DFT results

We ran PBEsol on K2PbCd2Te4 (C2/m, #12) and found that its atomic volume is 34.2 Å3/atom. When LiAlSe2 (Cm) is calculated with r²SCAN, the atomic volume is 23.0 Å3/atom. We ran PET-MAD-S 1.6 (machine-learned potential) on WMo2Al8 (C2/m, #12) and found that its atomic volume is 14.9 Å3/atom. We ran r²SCAN on Nb5Ag2 (I4/mmm, #139) and found that its atomic volume is 17.9 Å3/atom. We ran SCAN+rVV10 on Pd2Ge (P6_3/mmc, #194) and found that its atomic volume is 14.7 Å3/atom. We ran r²SCAN on Hf4CrN4 (I4/m, #87) and found that its atomic volume is 12.1 Å3/atom. When Cu4AlGa2BS8 (C2, #5) (biaxial ε∥ = -1%, (001) plane) is calculated with HSE06, the atomic volume is 17.4 Å3/atom. Experimentally, unstrained ScF3 (Pm-3m) has a volume of 16.15 Å³/atom (300 K, diffraction). We ran PBEsol on ReO3-type scandium(III) fluoride (-1% axial strain in the [110] direction) and found that its atomic volume is 16.3 Å3/atom. When Tl5AgO2Te (P4/mmm) is calculated with PBEsol, the atomic volume is 28.4 Å3/atom. We ran PBEsol on Sr3TiSiO7 (I4mm, #107) and found that its atomic volume is 11.9 Å3/atom. We ran LDA on AuGaSTe (P3m1) and found that its atomic volume is 24.7 Å3/atom. When ZrMnGe (I4/mmm, #139) is calculated with PBEsol, the atomic volume is 15.9 Å3/atom. We ran rev-vdW-DF2 on WTiMo2S8 (Imm2, #44) and found that its atomic volume is 18.0 Å3/atom. We ran r²SCAN on ZrTaNb (P3m1, #156) (biaxial ε∥ = -3.6%, (0001) plane) and found that its atomic volume is 18.9 Å3/atom. When Cu2CdSnSe3Te (Ama2, #40) is calculated with r²SCAN, the atomic volume is 26.0 Å3/atom. When LaPdAl (P-6m2) is calculated with MS-PBEl, the atomic volume is 23.5 Å3/atom.